Computed values

We ran HSE06+D3(BJ) on ordered Hf₀.₅Zr₀.₅STe (Cm) (remark: doubtful: the gap is so narrow that the bands may be crossed or inverted) and found that its calculated energy band gap is 0.06 eV. We ran PBEsol on NbC (Amm2) and found that its N(E) within ~0.4 eV of EF is 0.750 states/eV per atom and its highest zone-center phonon frequency of the computed cell is 554.7 cm-1. When the lutetium indium gallium nitride LuIn₄GaN₆ (C2/m) is calculated with PBEsol (remark: without LO-TO splitting), the highest Γ-point phonon frequency is 600 cm-1. When HfTi2MoN4 (P3m1) is calculated with r2SCAN (remark: doubtful), the basal-plane ρe-ph at 300 K is 106.7 uOhm cm, the ρc (phonon-limited, 300 K) is 103.9 uOhm cm, the electron-phonon interaction constant lambda is 1.112 and the 300 K electron mean free path is 1.355 nm. We ran r2SCAN on Li5HF4 (R-3m) (+3% biaxial strain in the (0001) plane, other dimensions held) (remark: without LO-TO splitting) and found that its highest Γ-point phonon frequency is 1076 cm-1. In experiments on PtS2 (P-3m1), the volume is 18.26 Å³/atom (diffraction). When the platinum sulfide PtS₂ (C2/m) is calculated with BEEF-vdW (remark: doubtful: it relaxed to a cell whose proportions differ from the given one's by over 8%), the atomic volume is 21.8 Å³ per atom. When LiZrRuBi intermetallic (F-43m) is calculated with PBEsol, the E_f is -0.40 eV per atom. When MnFe₂Co₃ intermetallic (P4/mmm) (+2.4% biaxial strain in the (110) plane) is calculated with TM, the N(E) within ~0.2 eV of EF is 0.255 states/eV per atom, the spin polarisation near the Fermi level is 46.34 % and the largest single-site spin moment (m_max) is 3.286 μ_B. In the lab, LiTe0.5S1.5 (P21/c) shows an optical gap of 1.95 eV (at an unstated temperature, from the optical absorption spectrum). We ran HISS on ordered LiTe₀.₅S₁.₅ (Cc) and found that its calculated energy band gap is 2.36 eV. We ran SOGGA on NiAs-type IrSn (+1.5% biaxial strain in the (11-20) plane, other dimensions held) and found that its N(E) within ~0.2 eV of EF is 0.397 states/eV per atom, its average Fermi velocity is 7.718 10⁵ m/s, its strain energy per atom is 10.53 meV/atom and its direction-averaged in-plane stress σip (positive for tension) is 5.720 GPa. When the beryllium magnesium sulfide BeMg₃S₄ (I-42m) is calculated with r2SCAN, the ε(0) is 6.8. When SrCO₃ (R3m) (+2% uniaxial strain along [1-100], other dimensions held) is calculated with HSE12s, the lowest zone-center optical phonon frequency (negative if imaginary) is 75.67 cm-1.